Simulation summary

Compound & Space group & System & Functional & Calculated E$_{gap}$ [eV] & observed \\
\hline
ZrTaAg & P4/nmm & - & HISS & 0.00 & - \\
Y$_{2}$O$_{2}$Te & No. 139 & -0.8% biaxial strain in the (110) plane & WC & 1.04 & - \\
Al2B3N5 & I-4m2 & at 4 GPa & HSE06 & 3.74 & - \\
vanadium sulfide (VS$_{2}$) & No. 205 & on the lattice of MnS2 & r2SCAN & 0.49 & - \\
Sn$_{3}$SSe$_{5}$ & No. 156 & - & rVV10 & 0.26 & Sn3SSe5 (alloy, P-3m1): optical gap = 1.41 eV (300 K, piezoreflectance) \\
calcium silver magnesium silicide (CaAgMgSi$_{2}$) & No. 119 & on the lattice of CaAgZnSi2 & HISS & 0.00 & - \\
MgZn5S2Se4 & Cm & -0.5% uniaxial strain along [001] & HSE06 & 2.75 & - \\
cesium silver bromide (Cs$_{3}$Ag$_{2}$Br) & No. 123 & - & SCAN0 & 1.31 & - \\